Calculated properties

1. Cs2ReF6 in P-3m1: r2SCAN G-modulus 12 GPa, Young's modulus E 32 GPa
2. LaAsSe in C2/m: r2SCAN+rVV10 G-modulus 41 GPa, Young's modulus E 101 GPa
3. magnesium niobium nitride Mg2NbN3 in C2/c: r2SCAN G-modulus 151 GPa, Young's modulus E 361 GPa
4. bismuth aluminum oxide BiAlO4 in I41md: r2SCAN G-modulus 89 GPa, Young's modulus E 230 GPa
5. Ni-Pd-Cd compound NiPd2Cd in P4/mmm: PBEsol G-modulus 50 GPa, Young's modulus E 137 GPa
6. Ag2HgGeTe4 in I-42m: r2SCAN+rVV10 G-modulus 13 GPa, Young's modulus E 36 GPa
7. Co4Ge in I4/m: r2SCAN G-modulus 74 GPa, Young's modulus E 194 GPa
8. ordered Ag3AuTe1.5S0.5 in C2: r2SCAN+rVV10 G-modulus 11 GPa, Young's modulus E 31 GPa
9. CuO in Pbam: r2SCAN+U G-modulus 29 GPa, Young's modulus E 83 GPa [lab value: CuO (C2/c): shear modulus = 47 GPa (polycrystal, measured elastic data extrapolated to full density), Young's modulus = 125 GPa (polycrystal, measured elastic data extrapolated to full density)]
10. cadmium lead arsenide CdPb2As2 in R-3m: r2SCAN+rVV10 G-modulus 26 GPa, Young's modulus E 67 GPa
11. RbPbI3 in Pnma: r2SCAN+rVV10 G-modulus 6 GPa, Young's modulus E 17 GPa
12. Mo2FeCoIrPt3 in P4mm: r2SCAN G-modulus 126 GPa, Young's modulus E 323 GPa